Computed values

PBE run on TmCoAl (space group Amm2) finished: formation energy = -0.41 eV per atom
PBE run on orthorhombic MgGeV2O8 (space group Amm2) finished: ρ_calc = 3.805 g/cm^3, mean NN distance = 1.783 Å, cell parameter a = 5.974 Å, unit-cell parameter b = 5.509 Å, unit cell dimension c = 8.667 Å, ⟨dNN⟩ (Ge site, 4-fold coordination) = 1.808 Å
PBEsol run on Sn2Ge2Se5S3, isolated sheet, -2.4% in-plane biaxial strain (remark: doubtful: the gap is so narrow that the bands may be inverted) finished: directionally averaged hole effective mass (harmonic mean) = 0.333 m₀
GFN1-xTB (tight binding) run on Pb3CdTe4 (space group I4/mmm) finished: V/N = 29.9 Å³/atom
PBEsol run on calcite-type gallium orthoborate (space group R-3c), (0001) in-plane biaxial strain of +1% finished: cell parameter a = 4.636 Å, unit cell dimension c = 14.06 Å, ρ_calc = 4.892 g/cm^3, mean NN distance = 1.511 Å, shortest center-to-vertex distance in the O coordination polyhedron = 1.387 Å, longest O bond length in the first coordination shell = 1.387 Å [experimental value: unstrained GaBO3 (R-3c): a = 4.571, c = 14.192 Å (single crystal, 293 K, single-crystal X-ray diffraction)]
r²SCAN run on orthorhombic platinum nickel silicide (PtNiSi2) (space group Pmc21) finished: V/N = 13.5 Å³/atom
r²SCAN run on orthorhombic HfGeSi2O8 (space group P2221) finished: effective mass of electrons = 0.46 m₀
PBEsol run on tetragonal SnPbSeTe (space group P4/mmm), uniaxially strained by -3% along [001] finished: V/N = 29.1 Å³/atom